Within rigid-ion Morse (force field), monoclinic titanium orthosilicate [No. 3] (+1% biaxial strain in the (010) plane) is found to have a volume of 15.9 Å³/atom. Within PBE, C11b molybdenum disilicide (-1.2% uniaxial strain along [001]) is found to have a volume of 13.5 Å³/atom. In experiments on unstrained MoSi2 (I4/mmm), the volume is 13.42 Å³/atom (diffraction). Within r2SCAN, ζ′-SnAu5 is found to have a volume of 18.4 Å³/atom. When it is measured, the volume is 17.88 Å³/atom (diffraction). Within PET-OMat-S (machine-learned potential), monoclinic ZnNiPt2 [No. 12] is found to have a volume of 14.1 Å³/atom. Within MACE-MPA-0 (machine-learned potential), orthorhombic InMo2Zr2Te8 [No. 44] is found to have a volume of 28.7 Å³/atom. rhombohedral GaAlO3 [No. 161] (-2% biaxial strain in the (11-20) plane) was studied in MACE-MPA-0 (machine-learned potential), where its volume equals 9.1 Å³/atom. Within rSCAN, TiPtSi [F-43m] is found to have a volume of 16.9 Å³/atom. cubic ordered Zn0.25Cd0.75Se [No. 215] was studied in PET-OMat-S (machine-learned potential), where its volume equals 28.2 Å³/atom.